Computed values

Task: estimate the LAK result for orthorhombic indium vanadate [Cmcm].
Answer: calculated Eg^dir 3.69 eV

Measurements on Bi2Mo3O12 (P21/c) find a band gap of 2.88 eV.
Q: What does CAM-B3LYP give for α-dibismuth trimolybdenum dodecaoxide (using the r²SCAN-relaxed structure)?
A: The calculated Eg^dir is 6.64 eV.

Experimentally, GeI2 (P-3m1) has a band gap of 2.59 eV (optical measurement).
Q: What does CAM-B3LYP give for CdI2-type germanium diiodide [P-3m1] (lattice parameters and atomic positions from r2SCAN+rVV10)?
A: The calculated Eg^dir is 5.15 eV.

Task: estimate the hybrid DFT (HSE06) result for Sr2(VO)3(SeO3)5 [Pnma].
Answer: calculated Eg^dir 4.07 eV

In experiments on DyVO4 (I41/amd), the optical gap is 3.72 eV (roughly, at an unstated temperature, by diffuse reflectance, on a polycrystal).
Task: estimate the revPBE result for DyVO4 [I41/amd] (remark: 4f levels left out).
Answer: calculated Eg^dir 2.92 eV

Task: estimate the PBE0 result for Sn2Ta2O7 [Fd-3m] (on the r2SCAN structure).
Answer: calculated Eg^dir 3.17 eV

In experiments on BiTeCl (P63mc), the band gap is 0.77 eV (an absorption edge that doping may raise slightly, at 5 K, by infrared transmission, on thin flakes).
Task: estimate the HSE06+D3 result for hexagonal bismuth telluride chloride [P6_3mc].
Answer: calculated Eg^dir 1.71 eV

When K4Nb6O17 (Pna21) is measured, the band gap is 3.4 eV (layered structure).
Q: What does B3LYP give for orthorhombic tetrapotassium hexaniobate [Pna2_1]?
A: The calculated Eg^dir is 4.60 eV.

Q: What does r²SCANh give for monoclinic NbS2Cl2 [C2/m]?
A: The calculated Eg^dir is 2.42 eV.

Experiment gives Cs3Sb2Br9 (P-3m1) an optical gap of 2.66 eV (powder, exciton absorption peak).
Q: What does r²SCANh give for Cs3Sb2Br9 [P-3m1]?
A: The calculated Eg^dir is 2.59 eV.

Task: estimate the DFT (r2SCAN) result for orthorhombic Na3VB6O13 [P2_12_12_1].
Answer: calculated Eg^dir 3.84 eV

Q: What does r²SCAN0 give for monoclinic BaGa2Ge2O8 [P2_1/c]?
A: The calculated Eg^dir is 6.57 eV.

Experiment gives CsDyCdSe3 (Cmcm) a band gap of 2.57 eV (single crystal, (010) face).
Task: estimate the TASK result for orthorhombic CsDyCdSe3 [Cmcm] (lattice parameters and atomic positions from r2SCAN+rVV10) (remark: 4f levels left out).
Answer: calculated Eg^dir 3.67 eV

Q: What does hybrid DFT (HSE06) give for NaH [Fm-3m]?
A: The calculated Eg^dir is 5.77 eV.

Measurements on SrBi2Nb2O9 (Cmc21) find a band gap of 3.43 eV (orthorhombic).
Q: What does r²SCAN+rVV10, corrected for spin-orbit coupling give for ferroelectric strontium bismuth niobate?
A: The calculated Eg^dir is 2.80 eV.

In experiments on TlCl (Pm-3m), the smallest direct gap is 3.42 eV.
Task: estimate the evGW0 result for cubic thallous chloride [Pm-3m] (lattice parameters and atomic positions from r2SCAN+rVV10).
Answer: calculated Eg^dir 3.80 eV

Q: What does r²SCANh give for monoclinic Tl2Hg3S4 [C2/c] (lattice parameters and atomic positions from r2SCAN+rVV10)?
A: The calculated Eg^dir is 2.51 eV.

In experiments on ZrW2O8 (P213), the band gap is 4.0 eV (powder).
Q: What does PBE0 give for alpha-zirconium tungstate (using the r²SCAN-relaxed structure)?
A: The calculated Eg^dir is 6.04 eV.

In experiments on Cs2MgSn3Se8 (P212121), the band gap is 1.92 eV (orthorhombic).
Q: What does PBE0 give for orthorhombic Cs2MgSn3Se8 [P2_12_12_1]?
A: The calculated Eg^dir is 3.16 eV.

Q: What does QSGW give for cubic barium hexaboride [Pm-3m] (HSE06-optimized structure)?
A: The calculated Eg^dir is 0.84 eV.

Q: What does B3LYP give for monoclinic Ca5(BO3)3F [Cm] (using the r²SCAN-relaxed structure)?
A: The calculated Eg^dir is 6.39 eV.

As measured, AlSb (F-43m) has a smallest direct gap of 2.22 eV (300 K).
Task: estimate the PBE0 result for aluminum antimonide.
Answer: calculated Eg^dir 2.89 eV

In the lab, SbSBr (Pnma) shows an optical gap of 2.2 eV (approximate, light absorption).
Task: estimate the HSEsol result for orthorhombic antimony sulfobromide [Pnma].
Answer: calculated Eg^dir 2.46 eV

As measured, Y3Sc2Al3O12 (Ia-3d) has a band gap of 6.0 eV (garnet, 298 K).
Task: estimate the r²SCANh result for YSAG (yttrium scandium aluminum garnet).
Answer: calculated Eg^dir 5.88 eV

Q: What does r²SCANh give for celestine (strontium sulfate)?
A: The calculated Eg^dir is 8.05 eV.

Q: What does r²SCAN+D4 give for Ba3Dy2P4S16 [Pbcn] (remark: 4f levels left out)?
A: The calculated Eg^dir is 2.73 eV.

Experiment gives Ba2NiWO6 (Fm-3m) a band gap of 3.2 eV (powder, UV-visible diffuse reflectance).
Task: estimate the B3LYP result for cubic barium nickel tungstate [Fm-3m].
Answer: calculated Eg^dir 4.95 eV

Experimentally, KSb (P21/c) has a band gap of 0.9 eV.
Task: estimate the hybrid DFT (HSE06) result for monoclinic KSb [P2_1/c].
Answer: calculated Eg^dir 1.22 eV

In experiments on As2S3 (phase not stated), the smallest direct gap is 2.8 eV (single crystal, absorption).
Q: What does B3LYP give for orpiment (As2S3) [P21/c] (remark: it relaxed far from the starting structure)?
A: The calculated Eg^dir is 3.69 eV.

Task: estimate the B3LYP result for monoclinic CuHg(SeO3)2 [P2_1/c] (using the r²SCAN-relaxed structure).
Answer: calculated Eg^dir 3.88 eV

Experimentally, PbTe (Fm-3m) has a smallest direct gap of 0.32 eV (rocksalt, 300 K).
Q: What does G0W0 from PBE give for rock-salt lead(II) telluride (lattice parameters and atomic positions from r2SCAN+rVV10)?
A: The calculated Eg^dir is 1.12 eV.

Q: What does r²SCAN0 give for scheelite-type SrMoO4 [I41/a]?
A: The calculated Eg^dir is 6.52 eV.